Calculated properties

Formula; Symmetry; Case; Method; Remark; Result; experiment
TaTe2; R-3m; +3% uniaxial strain along [11-20], other dimensions held; PBE+D3(BJ); without LO-TO splitting; top zone-centre optical mode 216 cm-1; -
ScVSi2; Pmn21; -1% biaxial strain in the (001) plane; PET-MAD-S 1.6 (machine-learned potential); -; "strain energy 2.757 meV atom⁻¹; average in-plane stress (tensile positive) -2.933 GPa"; -
Sn3GeO8; Pmm2; -; DFT-PBE; -; "theoretical density 6.464 g/cm^3; average nearest-neighbor distance ⟨d_NN⟩ 2.004 Å; cell length a 6.717 Å; lattice constant b 6.733 Å; unit-cell edge length c 6.325 Å"; -
LaAs; P6_3/mmc; relaxed from the NiAs structure type; DFT-PBEsol; -; "Hill shear modulus 33.75 GPa; Young's modulus E in the Hill approximation 86.57 GPa; relative energy (rocksalt phase = 0) 218.6 meV atom⁻¹; average band velocity magnitude at E_F 3.389 10⁵ m/s"; -
MgScYO4; Aem2; at 6 GPa; PET-OMat-S (machine-learned potential); -; cell volume per atom 12 Å3/atom; -
Ga4Al2P3As3; P3m1; -0.5% axial strain in the [11-20] direction; DFT-r2SCAN; -; average Poisson strain 0.111 %; -
Nb2Se3Te; -; 2D form, +1% in-plane biaxial strain; PW91; -; near-Fermi-level density of states (DOS, window half-width ≈ 0.2 eV) 0.862 states/eV per atom; -
C14 Laves phase TiFe2; P6_3/mmc; +2.4% axial strain in the [0001] direction; DFT-PBEsol; doubtful; total magnetic moment per atom 0.8 μB/atom; -
hexagonal HfB2; -; -3% axial strain in the [0001] direction; DFT-PBE; -; "near-Fermi-level density of states (DOS, window half-width ≈ 0.2 eV) 0.098 states/eV per atom; strain energy 11.90 meV atom⁻¹; applied uniaxial stress (σ > 0 for tension) -12.56 GPa"; -
CuO; P4_2/mmc; -; DFT (LDA); -; lowest q = 0 optical phonon frequency ν_opt (minus sign if imaginary) 165.1 cm-1; -
AgAlTe2; Pm; +3% axial strain in the [100] direction; PET-OMat-S (machine-learned potential); -; "strain energy 2.128 meV atom⁻¹; applied uniaxial stress (σ > 0 for tension) 0.845 GPa"; -
SnGeSe2; Pmn2_1; -; rev-vdW-DF2; -; "cell length a 4.035 Å; lattice constant b 11.33 Å; unit-cell edge length c 4.453 Å; theoretical density 5.698 g/cm^3; average nearest-neighbor distance ⟨d_NN⟩ 2.686 Å"; -
PtCo2NiSi4; Pm; -; DFT-PBE; -; average Co-site bond length (10 nearest neighbors) 2.504 Å; -
In4Ga3As7; R3m; R3m configuration, 14% heteroatomic pairs; DFT-PBE; -; "theoretical density 5.216 g/cm^3; average nearest-neighbor distance ⟨d_NN⟩ 2.570 Å; cell length a 4.246 Å; unit-cell edge length c 72.97 Å"; -
Cd2Mg2S3Te; Pmmm; -; DFT-PBEsol; -; cell volume per atom 21 Å3/atom; -
AgAl; Pmmn; -; EAM (force field); doubtful: it relaxed to a cell whose proportions differ from the given one's by over 8%; cell volume per atom 17 Å3/atom; AgAl (R-3m): volume 17.18 Å³/atom (diffraction)
YLuO3; P6_3/mmc; -1.2% axial strain in the [0001] direction; DFT-PBEsol; -; cell volume per atom 14 Å3/atom; -
RuFeCTe; -; sheet; DFT-PBE; -; "near-Fermi-level density of states (DOS, window half-width ≈ 0.2 eV) 0.805 states/eV per atom; spin polarization P close to the Fermi level -23.76 %; maximum atom-resolved spin moment 1.242 μ_B"; -
K2CaNI; P4/mmm; -; LAK; -; formation energy from the elements -0.7 eV atom⁻¹; -
AlB3N4; Imm2; at 2 GPa; DFT-r2SCAN; -; computed smallest direct gap 3.232 eV; -
AlBiO4; I-4; -; DFT-PBE; -; computed E_gap 1.9 eV; -
AlBNSb; P-6m2; -; revPBE+D3(BJ); -; formation energy from the elements 0.4 eV atom⁻¹; -
AlB2-type VB2; P6/mmm; -; MACE-MPA-0 (machine-learned potential); -; lowest q = 0 optical phonon frequency ν_opt (minus sign if imaginary) 443.9 cm-1; -
Hf3Nb2O10; I4/mmm; -1.2% biaxial strain parallel to (001); DFT-PBEsol; doubtful: the average over energy may be far from the value at the Fermi level itself, and can even change the other way; near-Fermi-level density of states (DOS, window half-width ≈ 0.4 eV) 0.531 states/eV per atom; -